orthorhombic V3Co4Si (Pmmm, No. 47) was studied in MACE-MPA-0 (machine-learned potential) (remark: doubtful: it relaxed to a cell whose proportions differ from the given one's by over 8%), where its formation energy from the elements equals -0.21 eV/atom.
Within BLYP, Pt5Cu2Al7 (Cmmm) is found to have a calculated E_g of 0.00 eV.
Within DFT (PBEsol), Sc6ZrTiO2 (Cm) is found to have a lowest ω_opt(Γ) (< 0 if imaginary) of 106.1 cm-1.
monoclinic Cd3Zn3S2Se4 (Cm, No. 8) was studied in Stillinger-Weber (force field) (remark: without LO-TO splitting), where its ω_max(Γ) equals 413 cm-1.
orthorhombic Al5Ga3N8 (C222, No. 21) (+0.75% uniaxial strain along [100]) was studied in DFT (PBEsol), where its calculated E_g equals 2.27 eV.
triclinic C16H10ZnN4O2 (P-1, No. 2) (-1.2% uniaxial strain along [100]) was studied in HSE06+D3, where its volume equals 10.0 Å3/atom.
Within MACE-MPA-0 (machine-learned potential), tetragonal WVO4 (I4_1md, No. 109) (+3% uniaxial strain along [100]) is found to have a strain energy E_s of 7.868 meV per atom and a uniaxial tensile stress (negative in compression) of 6.855 GPa.
Within DFT (PBEsol), hexagonal Zr3CrAl3Si2 (P-62m, No. 189) is found to have a c13 of 99.13 GPa, a c33 of 219.2 GPa, a c44 of 109.7 GPa, a maximum atom-resolved spin moment of 1.161 μB, a VRH Poisson's ratio of 0.252 and a longitudinal acoustic velocity (polycrystalline average) of 6.865 km s⁻¹.
rhombohedral MoAlO2 (R-3m, No. 166) was studied in DFT (PBEsol), where its mean density of states in a window of roughly ±0.2 eV centred on E_F equals 0.255 states/eV per atom and its average Fermi velocity equals 6.684 10⁵ m/s.
Within r2SCAN+SOC, Y4InS3 (I4/mmm) is found to have a formation energy from the elements of -1.83 eV/atom.
monoclinic Fe2Co7Pt3 (Cm, No. 8) (-2% biaxial strain in the (001) plane) was studied in EAM (force field), where its strain energy E_s equals 9.906 meV per atom and its average in-plane stress (tensile positive) equals -6.959 GPa.
orthorhombic W2CoPt (Pmmm, No. 47) (on the lattice of W2IrPt) was studied in DFT (PBEsol), where its magnetic moment per atom equals 0.07 μB per atom.
Within DFT (PBEsol), trigonal PtCu5Co4 (P3m1, No. 156) is found to have a formation energy from the elements of 0.08 eV/atom.
CuAu-ordered InGaP2 (P-4m2, No. 115) was studied in DFT (PBEsol), where its Debye temperature from elastic constants equals 350.5 K.
Within HSE06 hybrid DFT, Hf3W2C2N3 (R3m) (remark: doubtful: it includes the strain energy of another functional's geometry) is found to have a formation energy from the elements of -0.81 eV/atom.
Within PET-OMAD-S (machine-learned potential), rhombohedral Ga2AlB2P5 (R3m, No. 160) (R3m order with 29% unlike pairs) is found to have a relative energy vs. the R3m ordering with 14% heteroatomic pairs of 7.388 meV per atom.
Experiment gives TaC (Fm-3m) a Debye temperature of 573 K (from elastic constants, per gram-atom of alloy). Within PET-OMAD-S (machine-learned potential), rock-salt TaC is found to have a longitudinal acoustic velocity (polycrystalline average) of 5.934 km s⁻¹, a S-wave velocity of the polycrystalline material of 3.267 km s⁻¹ and a Debye temperature from elastic constants of 488.4 K.
tetragonal Ba4CdO5 (I4/m, No. 87) was studied in rSCAN, where its electron effective mass equals 0.42 mₑ.
Al3Mo2Cu (P4/mmm) was studied in HISS, where its c33 equals 280.5 GPa, its c44 equals 62.25 GPa, its VRH Poisson's ratio equals 0.307, its longitudinal acoustic velocity (polycrystalline average) equals 6.083 km s⁻¹, its S-wave velocity of the polycrystalline material equals 3.208 km s⁻¹ and its Debye temperature from elastic constants equals 435.2 K.
Within DFT-LDA, trigonal HgAsSb (P3m1, No. 156) is found to have a Hill-averaged shear modulus G_H of 25.31 GPa, a VRH-averaged elastic modulus E of 67.42 GPa, a c11 of 106.5 GPa, a c12 of 38.41 GPa, a c13 of 56.20 GPa and a c33 of 87.77 GPa.
Within rVV10, orthorhombic CH3PbNO (Pnma, No. 62) (remark: without LO-TO splitting) is found to have an ω_max(Γ) of 2156 cm-1.
Within DFT (PBEsol), orthorhombic Sc2TaN3O (Immm, No. 71) is found to have a formation energy from the elements of -1.57 eV/atom.
Within WC, Au2CuGa4 (C2/m) (at 1 GPa) is found to have a mean density of states in a window of roughly ±0.2 eV centred on E_F of 0.322 states/eV per atom.
Experimentally, unstrained WSi2 (I4/mmm) has a volume of 13.48 Å³/atom (diffraction). Within PET-OMat-S (machine-learned potential), orthorhombic WSi2 (Pnma, No. 62) (+0.8% biaxial strain in the (001) plane) is found to have a volume of 14.5 Å3/atom.